* ordered In₀.₅Ga₀.₅P₀.₇₅As₀.₂₅(112̄0) surface (R3m), 8.2 Å slab: PET-OMAD-S (machine-learned potential) surface formation energy 0.63 J/m2
* Pt₃Ru₅ (C2): MACE-MPA-0 (machine-learned potential) compression modulus 313 GPa
* GeSi₂N₄ (Cc), point defect Ge(Si)⁰ (site 1 of 2), relative to the pure elements, supercell of 28 atoms: MACE-MPA-0 (machine-learned potential) defect formation energy 2.29 eV
* ordered Ta₀.₅Nb₀.₅N(112̄0) surface (P6̄m2), 7.4 Å slab: PET-OMat-S (machine-learned potential) surface formation energy 2.69 J/m2
* TiSiO₄ (titanium orthosilicate) (P2): DFT-PBE cell parameter a 5.502 Å, cell parameter along the b axis 5.968 Å, c-axis length 9.288 Å
* ordered Cd₀.₅Zn₀.₅S₀.₅Se₀.₅(112̄0) surface (P3m1), 6.2 Å slab: PBE0@PBE IP 7.06 eV
* AgCuAl2 (P-6m2), In substituting for Ag, 25% In: DFT (r2SCAN) density of electronic states g(E) within roughly 0.4 eV on either side of the Fermi level 0.339 states/eV per atom
* Rh₂LiAs(110) surface (Fm3̄m), 10.3 Å slab: DFT-PBEsol vacuum work function 4.16 eV
* B3 zinc oxide(110) surface, 8.2 Å slab: PBE+D4 (remark: doubtful: it includes the strain energy of another functional's geometry) surface formation energy 1.14 J/m2
* Pd₂SbHg (Fm3̄m), point defect V(Sb)⁰, relative to the pure elements, supercell of 32 atoms: DFT (r2SCAN) (remark: doubtful: it includes the strain energy of another functional's geometry) defect formation energy 0.25 eV
* Nb (niobium), slab cut parallel to the (111) plane, thickness of about 8 Å, with substitution of the outermost Nb by Ta: DFT-PBE vacuum work function 3.84 eV
* TiGeSi (C2/c): revPBE density of electronic states g(E) within roughly 0.2 eV on either side of the Fermi level 0.359 states/eV per atom
* Ga3PAs2 (Imm2), (010) surface, 11.8 Å film: DFT (LDA) surface formation energy 0.82 J/m2
* InYAsBr₃ (Pmmm): DFT-PBEsol density of electronic states g(E) within roughly 0.4 eV on either side of the Fermi level 0.380 states/eV per atom, E_mix (ref. Y₂AsBr₃ and In₂AsBr₃, both P4/mmm) -3.167 meV atom⁻¹
* ZnTi₂Si (Pmmm): DFT-PBEsol cell parameter a 2.741 Å, cell parameter along the b axis 3.844 Å, c-axis length 5.461 Å, volumetric mass density 5.460 g/cc, mean NN distance 2.707 Å, Ti–neighbour distance averaged over the 12 closest atoms 2.730 Å
* NiAl (nickel monoaluminide) (P2₁3), (001) surface, 11.6 Å slab: DFT (r2SCAN) density of electronic states g(E) within roughly 0.2 eV on either side of the Fermi level 0.313 states/eV per atom
* MoSSe (P-3m1), sheet, 1 layer: PBE+D3(BJ) formation energy -0.73 eV per atom
* quartz (silica) (P3₁21), point defect V(O)⁰, supercell size: 27 atoms: PBE0@PBE theoretical max. energy gap near E_F 7.718 eV, theoretical gap between the highest occupied and lowest unoccupied levels 7.718 eV; vs experiment: undoped SiO2 (α-quartz, P3121): band gap = 8.9 eV
* AlGa₂As₂Sb(112̄0) surface (P3m1), 6.2 Å slab: DFT (LDA) IP 5.24 eV
* BN (boron nitride) (P6̄m2), two-dimensional crystal, 1 ML: HSE06@PBE theoretical energy gap 5.65 eV; vs experiment: BN (P-6m2): optical gap = 5.83 eV (film, 1 layer, UV-vis absorption)
* MgK₂Cl₄(100) surface (I4/mmm), 9.8 Å slab: HSE06@PBE theoretical energy gap 5.88 eV
* ordered InP₀.₅As₀.₅ (Pm), point defect V(As)⁰ (site 2 of 3), relative to the pure elements, supercell of 24 atoms: PBE+D3(BJ) (remark: doubtful: it includes the strain energy of another functional's geometry) defect formation energy 2.13 eV
* gamma-cesium lead iodide(010) surface, 7.3 Å slab: WC theoretical energy gap 2.74 eV
* In₄Ni₈Re₃Mn (Pm3̄m): DFT-PBE formation energy 0.18 eV per atom
* Ga₄In₅LaLu₂ (Pmm2), point defect La(In)⁰ (site 5 of 5), relative to the pure elements, supercell of 24 atoms: PET-MAD-S 1.6 (machine-learned potential) defect formation energy 0.58 eV
* ordered HfS₀.₅Se₀.₅Te (Cm), point defect V(S)⁰ (site 1 of 2), supercell size: 24 atoms: PBE+D3(BJ) density of electronic states g(E) within roughly 0.4 eV on either side of the Fermi level 0.387 states/eV per atom
* ordered Hf₀.₅Zr₀.₅N(112̄0) surface (P6̄m2), 4.8 Å slab: PET-OMAD-S (machine-learned potential) surface formation energy 2.55 J/m2
* AlIn₂AsSb₂ (P3m1): DFT (r2SCAN) density of electronic states g(E) within roughly 0.4 eV on either side of the Fermi level 0.036 states/eV per atom
* Sn₃N₄ (tin nitride) (I4₁/amd): DFT (r2SCAN) (remark: doubtful) theoretical max. energy gap near E_F 0.934 eV, theoretical gap between the highest occupied and lowest unoccupied levels 0.934 eV; vs experiment: Sn3N4 (γ, spinel, Fd-3m): band gap = 1.55 eV
* Sn₃HfO₈ (Pmmm), point defect V(Sn)⁰ (site 3 of 3), supercell size: 24 atoms: revTPSS (remark: doubtful: the moment doesn't fit the electron count, so bands are partly filled on this k-mesh) total spin magnetic moment of the cell 2.78 μB, largest local magnetic moment (spin contribution) 0.434 μB
* AgPb (Pm-3m): DFT-PBE mean atomic volume 24.5 Å3/atom
* ordered MgS₀.₅Se₀.₅(112̄0) surface (P3m1), 8.3 Å slab: r2SCAN+D3(BJ) theoretical energy gap 3.68 eV